Computed values

Q: What does PBEsol give for Zn$_{4}$MoTi (F$\bar{4}$3m, no. 216) (remark: without LO-TO splitting)?
A: The maximum zone-center phonon frequency (no LO-TO splitting) is 362 cm⁻¹.

Q: What does PBEsol give for Pd$_{10}$MoTa (C2/m, no. 12) (remark: without LO-TO splitting)?
A: The maximum zone-center phonon frequency (no LO-TO splitting) is 235 cm⁻¹.

Task: estimate the r2SCAN result for SnPd$_{2}$Ca (R$\bar{3}$m, no. 166) (ε_[1$\bar{1}$00] = +1.5%, uniaxial) (remark: without LO-TO splitting).
Answer: maximum zone-center phonon frequency (no LO-TO splitting) 216 cm⁻¹

Task: estimate the PET-MAD-S 1.6 (machine-learned potential) result for Zr$_{3}$N$_{2}$ (R$\bar{3}$m, no. 166) (pressure: 4.5 GPa) (remark: without LO-TO splitting).
Answer: maximum zone-center phonon frequency (no LO-TO splitting) 466 cm⁻¹

Task: estimate the rVV10 result for TiZrSnS6 (Cm) (+1.6% biaxial strain in the (001) plane) (remark: without LO-TO splitting).
Answer: maximum zone-center phonon frequency (no LO-TO splitting) 341 cm⁻¹

Q: What does PBEsol give for CuAu-ordered GaAlAs2 (P-4m2) (-2.25% biaxial strain in the (100) plane) (remark: without LO-TO splitting)?
A: The maximum zone-center phonon frequency (no LO-TO splitting) is 377 cm⁻¹.

Q: What does SevenNet-l3i5 (machine-learned potential) give for Al$_{2}$CuAuSe$_{4}$ (I$\bar{4}$, no. 82) (remark: without LO-TO splitting)?
A: The maximum zone-center phonon frequency (no LO-TO splitting) is 330 cm⁻¹.

Q: What does PBEsol give for AuLaTe$_{2}$ (Pnnm, no. 58) (remark: without LO-TO splitting)?
A: The maximum zone-center phonon frequency (no LO-TO splitting) is 180 cm⁻¹.

Task: estimate the PBEsol+U+D3(BJ)-ATM result for lithium zinc bromide (P$\bar{4}$2m, no. 111) (remark: without LO-TO splitting).
Answer: maximum zone-center phonon frequency (no LO-TO splitting) 363 cm⁻¹

Task: estimate the r2SCAN result for BiGa$_{2}$Sr (P4/mmm, no. 123) (remark: without LO-TO splitting).
Answer: maximum zone-center phonon frequency (no LO-TO splitting) 149 cm⁻¹

Q: What does PBEsol give for potassium aluminate (P6$_{3}$/mmc, no. 194) (remark: without LO-TO splitting)?
A: The maximum zone-center phonon frequency (no LO-TO splitting) is 765 cm⁻¹.

Task: estimate the r2SCAN result for CsCuC2 (P42/mmc) (+1.5% uniaxial strain along [110]) (remark: without LO-TO splitting).
Answer: maximum zone-center phonon frequency (no LO-TO splitting) 1983 cm⁻¹
When unstrained CsCuC2 (P42/mmc) is measured, the highest zone-centre phonon is 1945 cm⁻¹ (powder, Raman).

Q: What does HSE06 give for Pt$_{2}$W (Immm, no. 71) (remark: without LO-TO splitting)?
A: The maximum zone-center phonon frequency (no LO-TO splitting) is 194 cm⁻¹.

Task: estimate the PBEsol result for GaNi$_{2}$Pd (P4/mmm, no. 123) (remark: without LO-TO splitting).
Answer: maximum zone-center phonon frequency (no LO-TO splitting) 267 cm⁻¹

Task: estimate the EAM (force field) result for PdTaTi$_{2}$ (P4/mmm, no. 123) (remark: without LO-TO splitting).
Answer: maximum zone-center phonon frequency (no LO-TO splitting) 225 cm⁻¹

Q: What does PET-MAD-S 1.6 (machine-learned potential) give for In2Ga3BSb6 (Pmm2) (remark: without LO-TO splitting)?
A: The maximum zone-center phonon frequency (no LO-TO splitting) is 484 cm⁻¹.